First-principles data

crystal, symmetry, system, functional, remark, result, measured
Ag₃AuHg₂O₈, P1̄, -, DFT (r2SCAN), -, density 9.582 g/cm³; mean distance to the nearest neighbour 2.062 Å; lattice constant a 5.973 Å; lattice constant b 5.987 Å; lattice constant c 6.583 Å; mean distance from Ag to its 4 nearest neighbours 2.006 Å, -
SrCu, R-3m, "(11-20) surface, 6.4 Å film", BEEF-vdW, -, density of states within about 0.2 eV of the Fermi level 0.631 states/eV per atom, -
B₆Fe₃Ni₂₀, Fm3̄m, "neutral interstitial O, simulation box of 29 atoms", optB86b-vdW, -, density of states within about 0.4 eV of the Fermi level 0.838 states/eV per atom; spin polarisation near the Fermi level -14.27 %; net spin moment of the cell 11.04 μB; largest spin moment on one atom 2.833 μB, -
YScPt2, P21/m, -, r2SCAN+rVV10, -, density of states within about 0.4 eV of the Fermi level 0.502 states/eV per atom, -
Ni₂RhZn₃, P4/mmm, "Pt substitutional on Ni, substitution level 1/8", hybrid DFT (HSE06), -, substitution energy -0.93 eV, -
columbite O₂Ti, -, "K substitutional on Ti, substitution level 1/8", PBE0, -, calculated widest gap near the Fermi level 3.247 eV; calculated gap between filled and empty levels 3.247 eV; net spin moment of the cell 3 μB; largest spin moment on one atom 0.845 μB, "O2Ti (Pbcn): band gap = 3.18 eV (powder, nanostructure, valence-loss EELS and UV-VIS diffuse reflectance)"
L12 Pt₃Ti, Pm3̄m, "Zr substitutional on Pt, 16.7% Zr doping", OFR2, -, density of states within about 0.4 eV of the Fermi level 0.748 states/eV per atom, -
Cl₆InNiRb (112̄0), P312, 12.7 Å thick film, SOGGA, -, electron affinity 5.53 eV, -
Co₂CuRu₃, Amm2, -, DFT-LDA, -, net magnetic moment 0.36 μB per atom, -
C₂OZr₆ (010), Pnnm, 5.6 Å thick film, DFT (PBEsol), -, density of states within about 0.2 eV of the Fermi level 1.060 states/eV per atom, -
NbPbTa₇, Imm2, -, DFT (PBEsol), "doubtful: the cells may differ in a second way, such as a distortion that only some of them made, so their differences needn't come from the stated change", density of states within about 0.4 eV of the Fermi level 0.894 states/eV per atom; energy of mixing from Nb8Pb and Ta8Pb in the I4/mmm structure -0.186 meV/atom, -
Al₁₆Ir₇Ti₆, Fm3̄m, "Mn substitutional on Ir (site 1 of 2), substitution level 1/7", DFT (PBEsol), -, substitution energy 2.43 eV, -
2H-CuO₂Sc, -, "Re substitutional on Sc, 25% Re doping", DFT-LDA, -, calculated gap between filled and empty levels 0.000 eV, -
CuGaSe₄Zn₂, R3m, "neutral Zn-on-Cu antisite defect, simulation box of 32 atoms", DFT (r2SCAN), -, density of states within about 0.4 eV of the Fermi level 0.201 states/eV per atom, -
Heusler MnCo2Si, Fm-3m, "Na substituting for Si, 1 in 8", DFT (PBEsol), -, density of states within about 0.4 eV of the Fermi level 0.412 states/eV per atom; spin polarisation near the Fermi level 71.94 %; net spin moment of the cell 37 μB; largest spin moment on one atom 2.902 μB, -
BaPb₄Se₅ (010), Immm, 9.3 Å thick film, DFT (PBEsol), -, electron affinity 3.39 eV, -
Mn₅Ta₄W, P4/mmm, -, DFT (PBEsol), -, lowest optical phonon at the zone centre (negative if imaginary) 54.56 cm⁻¹, -
CsLiMgS2, C2/m, "P substituting for S (5-fold site), 1 in 12", r2SCAN+rVV10, -, substitution energy 3.46 eV, -
MoV (010), Pmmn, 13.0 Å thick film, DFT (r2SCAN), -, work function 4.70 eV, -
fcc Rh, -, "neutral interstitial N, 27-atom simulation cell, with respect to the elemental phases", DFT (PBEsol), -, formation energy 1.56 eV, -
CuNi₃O₄, Fmmm, -, DFT (PBEsol), -, volume 9.9 Å³ per atom, -
AlO₃Sc, Pm3̄m, -, hybrid DFT (HSE06), -, calculated band gap 2.87 eV, -
AsHLi₂Sr (100), Cmcm, 8.4 Å thick film, SG4, -, electron affinity 2.10 eV, -
Al₂Co₃Pt₂Ti₃, C2/m, -, PET-OMat-S (machine-learned potential), -, bulk modulus 162 GPa, -
La₂Pd₄Sb₃Sc, P4̄m2, "Ag substitutional on Pd (site 2 of 3), 25% Ag doping", DFT (PBEsol), -, density of states within about 0.4 eV of the Fermi level 0.483 states/eV per atom, -
K2NiF4-type O₄Sr₂Ti (100), -, 7.7 Å thick film, hybrid DFT (HSE06), -, electron affinity 1.06 eV, -
Cu₃In, I4/mmm, "Pd substitutional on Cu (site 2 of 2), substitution level 1/24", SOGGA, doubtful: it includes the strain energy of another functional's geometry, substitution energy -0.79 eV, -
HfS3, -, sheet, hybrid DFT (HSE06), -, electron affinity 4.67 eV, -
Ag₂S₆TeV₃, P6̄2m, "N substitutional on S (4-fold site), 5.56% N doping", DFT (r2SCAN), -, lattice constant a 5.503 Å; lattice constant c 8.066 Å; change in volume per atom -0.706 %, -
Cu₂Pt₃, R3̄m, -, r2SCAN+SOC, doubtful: it includes the strain energy of another functional's geometry, formation energy -0.13 eV per atom, -
AlHfNiPd (112̄0), P3̄m1, 10.4 Å thick film, DFT (r2SCAN), -, work function 4.41 eV, -
Cl₆CsScTl₂, R3, -, DFT (r2SCAN), -, calculated widest gap near the Fermi level 3.877 eV; calculated gap between filled and empty levels 3.877 eV, -